| crystal | symmetry | case | functional | remark | result | lab value |
|---|---|---|---|---|---|---|
| Rb2TlBr3 | Immm | - | LDA | - | calculated minimum direct band gap 3.501 eV | - |
| B3AlP3As | Pmm2 | - | GFN1-xTB (tight binding) | - | V/N 14.3 Å³ per atom | - |
| Cr3Ir13 | Amm2 | - | MVS | - | magnetic moment 0.32 μB/atom | - |
| AuIn3As2S2 | P-4m2 | - | vdW-DF-C09 | - | formation energy from the elements -0.25 eV atom⁻¹ | - |
| MgCd3Se3Te | Amm2 | - | BLYP | - | calculated minimum direct band gap 0.506 eV | - |
| CaHfSe3 | Amm2 | - | PET-MAD-S 1.6 (machine-learned potential) | - | V/N 28.4 Å³ per atom | - |
| KIrS2 | R-3m | - | PBEsol | - | formation energy from the elements -0.78 eV atom⁻¹ | - |
| ordered Hg0.2Zn0.8S | I-4 | - | DSH | - | calculated bandgap energy 2.92 eV | - |
| GaAlBAs3 | Cm | in the unit cell of GaAlBP3 | HSE06 | - | calculated minimum direct band gap 1.527 eV | - |
| Zr3MoRu2Si3 | Amm2 | -1.5% [001] uniaxial strain | PBEsol | doubtful: the average over energy may be far from the value at the Fermi level itself, and can even change the other way | N(E) within ~0.2 eV of EF 0.367 states/eV per atom | - |
| Mg4Pt3Hg | P4/mmm | - | PET-OMat-S (machine-learned potential) | - | B0 100 GPa | - |
| Ag2SiS3 | P21/c | (001) in-plane biaxial strain of +3% | M06-2X | - | calculated minimum direct band gap 5.354 eV | - |
| C34H24O2 | C2/c | - | r2SCAN+D3(BJ) | - | polycrystalline shear modulus in the Voigt-Reuss-Hill approximation 4.76 GPa; isotropic Young's modulus in the Voigt–Reuss–Hill (VRH) scheme 12.43 GPa; Voigt-Reuss-Hill Poisson ratio ν_VRH 0.305 | - |
| KAsH4 | C2 | - | PBEsol | - | B0 12 GPa | - |
| Ti8Ni3Ag | P4/mmm | - | PBEsol | - | N(E) within ~0.4 eV of EF 0.809 states/eV per atom; polycrystalline shear modulus in the Voigt-Reuss-Hill approximation 61.64 GPa; isotropic Young's modulus in the Voigt–Reuss–Hill (VRH) scheme 162.1 GPa; elastic stiffness coefficient c11 240.6 GPa; elastic stiffness coefficient c12 82.71 GPa; elastic stiffness coefficient c13 123.0 GPa | - |
| moganite (silicon(IV) oxide) | - | (010) in-plane biaxial strain of -1.6% | non-SCC DFTB (tight binding) | - | ΔE vs. the undeformed cell 1.094 meV per atom; average in-plane stress (σxx + σyy)/2 (tensile > 0) -0.919 GPa | - |
| dilead silicate | Pnma | - | SCAN | - | me* 0.98 m_e | - |
| La6In2GaGe | F222 | - | r2SCAN+SOC | - | formation energy from the elements -0.64 eV atom⁻¹ | - |
| Ge2S3H2 | R-3 | +1.5% biaxial strain in the (0001) plane | r2SCAN+D3(BJ) | - | me* 0.78 m_e | - |
| cubic perovskite strontium titanium trioxide | - | shear strain of +4.5% between the [001] and [110] directions | HSE06 | - | calculated bandgap energy 3.19 eV | unstrained SrTiO3 (perovskite, Pm-3m): band gap 3.3 eV |
| WSn2 | Fddd | - | SevenNet-0 (machine-learned potential) | - | V/N 21.4 Å³ per atom | - |
| BaSr3Hf4O12 | Amm2 | - | LAK | doubtful: it includes the strain energy of another functional's geometry | formation energy from the elements -3.76 eV atom⁻¹ | - |
| Magnéli phase V8O15 | - | +1.5% [010] uniaxial strain | SevenNet-l3i5 (machine-learned potential) | - | ΔE vs. the undeformed cell 1.315 meV per atom; uniaxial stress (+ tensile, − compressive) 2.731 GPa | - |
| zinc-blende ZnPo | - | - | PBEsol | - | B0 43 GPa | - |